{"compound": "Mn2IrCo2NiGa2", "space_group": "P-4m2", "system": "Cu dopant on a Co site (site 1 of 2), 1/8 substitution", "method": "r2SCAN+rVV10", "substitution energy [eV]": 0.48}
{"compound": "MgPSe3", "system": "Te dopant on a Se site in a sheet, 1/24 substitution", "method": "PBEsol", "electron affinity χ [eV]": 3.94}
{"compound": "strontium tellurate (SrTeO4)", "space_group": "C2/c", "system": "(001) surface plane, 8.2 Å thick layer", "method": "HSE06", "theoretical bandgap energy [eV]": 2.88}
{"compound": "HfIrGe", "space_group": "Pnma", "system": "(100) surface, 9.7 Å film", "method": "HSEsol", "work function φ [eV]": 3.16}
{"compound": "SnHg3Se4", "space_group": "I-42m", "system": "Au substituting for Hg (site 2 of 2), 1 in 12", "method": "PBEsol", "substitution energy [eV]": 0.44}
{"compound": "Ta3W3S6SbTe5", "space_group": "Cm", "system": "intermediate pair", "method": "r2SCAN+rVV10+SOC", "remark": "doubtful: it includes the strain energy of another functional's geometry", "defect–defect interaction energy (negative if attractive) [eV]": -0.673}
{"compound": "ilmenite-type magnesium metagermanate", "system": "S dopant on an O site, 4.17% S doping", "method": "r2SCAN+D3(BJ)", "remark": "doubtful: the cell isn't fully relaxed", "theoretical largest spacing between adjacent energy levels near the Fermi level [eV]": 3.889, "theoretical energy separation between the highest filled and lowest empty states [eV]": 3.889, "measured": "undoped MgGeO3 (Pbca): optical gap = 5.68 eV (polycrystal, 295 K, diffuse reflectance)"}
{"compound": "YIr2Si2", "space_group": "P4/nmm", "system": "neutral Y-on-Ir antisite (5-fold site), 30-atom cell", "method": "r²SCAN", "electronic density of states near the Fermi level (within about 0.4 eV) [states/eV per atom]": 0.371}
{"compound": "Mn2Fe5Ni7", "space_group": "P4/mmm", "method": "MACE-MPA-0 (machine-learned potential)", "elastic stiffness coefficient c44 [GPa]": 118.7, "Hill-averaged Poisson ratio": 0.268}
{"compound": "SnGeO2", "space_group": "Pc", "method": "SevenNet-0 (machine-learned potential)", "remark": "doubtful: it includes the strain energy of another functional's geometry", "formation enthalpy [eV per atom]": -1.29}
{"compound": "Ca3MgO4", "space_group": "Cmmm", "method": "vdW-DF-cx", "volume [Å³/atom]": 12.8}
{"compound": "Hf4C3", "space_group": "R-3m", "system": "(11-20) surface, 4.9 Å film", "method": "LDA", "work function φ [eV]": 3.27}
{"compound": "Mo3Ru5", "space_group": "P-6m2", "system": "(11-20) surface, 6.8 Å film", "method": "BEEF-vdW", "electronic density of states near the Fermi level (within about 0.2 eV) [states/eV per atom]": 1.216}
{"compound": "Ga4Al2BP7", "space_group": "R3m", "system": "Sn substituting for Ga (site 4 of 4), 1 in 16", "method": "PBEsol", "remark": "doubtful", "substitution energy [eV]": 1.43}
{"compound": "HfIr2Zn", "space_group": "Fm-3m", "system": "neutral Ir vacancy, 32-atom simulation cell, with respect to the elemental phases", "method": "r²SCAN", "defect formation enthalpy ΔH_f [eV]": 1.79}
{"compound": "B2 IrAl", "space_group": "Pm-3m", "system": "Sb substituting for Al, 1 in 16", "method": "HSE06", "substitution energy [eV]": 5.05}
{"compound": "Y3RhPd2In2Sn", "space_group": "Amm2", "method": "PET-OMat-S (machine-learned potential)", "remark": "without LO-TO splitting", "highest Γ-point phonon frequency [cm^-1]": 178}
{"compound": "Ca4Pd3Sb8", "space_group": "P-4m2", "system": "Cd dopant on a Pd site (site 2 of 3), 1/6 substitution", "method": "PET-OMat-S (machine-learned potential)", "substitution energy [eV]": 1.11}
{"compound": "IrAuSn4", "space_group": "P4/mmm", "method": "r²SCAN", "cell length a [angstrom]": 4.592, "lattice parameter c [angstrom]": 6.589, "crystal density [g/cm3]": 10.32, "average nearest-neighbor distance ⟨d_NN⟩ [angstrom]": 2.795, "minimum atomic pair distance r_min [angstrom]": 2.779}
{"compound": "alpha-dicobalt silicide", "system": "Fe dopant on a Si site, 25% Fe doping", "method": "PBEsol", "cell length a [angstrom]": 4.790, "b [angstrom]": 3.684, "lattice parameter c [angstrom]": 7.028, "mean dopant-site bond length (CN = 10) [angstrom]": 2.400, "per-atom volume change ΔV/V_0 [%]": 0.819}
{"compound": "cubic columbium carbide", "system": "N dopant on a C site, 12.5% N doping", "method": "PBEsol", "cell length a [angstrom]": 4.443, "mean dopant-site bond length (CN = 6) [angstrom]": 2.286, "per-atom volume change ΔV/V_0 [%]": -0.322}
{"compound": "Zr6TiC7", "space_group": "R-3m", "method": "PBEsol", "electronic density of states near the Fermi level (within about 0.4 eV) [states/eV per atom]": 0.167}
{"compound": "Y4Sb3S", "space_group": "Cmmm", "system": "neutral interstitial Y, 32-atom simulation cell, with respect to the elemental phases", "method": "r2SCAN+SOC", "remark": "doubtful: it includes the strain energy of another functional's geometry", "defect formation enthalpy ΔH_f [eV]": 3.48}
{"compound": "Hf3Pt2PdZnIn2", "system": "(010) film, about 13 Å thick ({10-10} on the underlying hexagonal axes)", "method": "PBEsol", "work function φ [eV]": 4.33}
{"compound": "(11-20) InAl3Sb4 surface", "space_group": "R3m", "system": "11.1 Å thick layer", "method": "N12", "theoretical minimum direct energy gap [eV]": 0.893}
{"compound": "Nb6MoRu", "space_group": "I4/mmm", "system": "Ir dopant on a Ru site, 1/4 substitution", "method": "optB88-vdW", "remark": "doubtful: it includes the strain energy of another functional's geometry", "substitution energy [eV]": -0.50}
{"compound": "Ta5V2C7", "space_group": "R-3m", "system": "P dopant on a C site (site 4 of 4), 14.3% P doping", "method": "r²SCAN", "cell length a [angstrom]": 3.138, "lattice parameter c [angstrom]": 55.31, "mean dopant-site bond length (CN = 6) [angstrom]": 2.579, "per-atom volume change ΔV/V_0 [%]": 6.650}
{"compound": "Sc3AlO", "space_group": "Pm-3m", "system": "Ge dopant on an Al site, 1/8 substitution", "method": "optB88-vdW", "remark": "doubtful: it includes the strain energy of another functional's geometry", "substitution energy [eV]": -0.15}
{"compound": "(11-20) LaRhCuZn surface", "space_group": "R3m", "system": "4.3 Å thick layer", "method": "HSE06", "work function φ [eV]": 3.74}
{"compound": "(001) Pd4Cu5 surface", "space_group": "Immm", "system": "10.6 Å thick layer", "method": "r²SCAN", "specific surface energy [J/m2]": 1.75}
{"compound": "CoNi3Ag2Sb8", "space_group": "Cm", "method": "r²SCAN", "remark": "doubtful: it includes the strain energy of another functional's geometry", "ΔH_mix relative to Co2AgSb4 (R-3m) and Ni2AgSb4 (R-3m) [meV per atom]": 10.94}
{"compound": "HfNb2B4", "space_group": "Immm", "system": "Ga substituting for B (9-fold site), 1 in 20", "method": "mBEEF", "substitution energy [eV]": 2.27}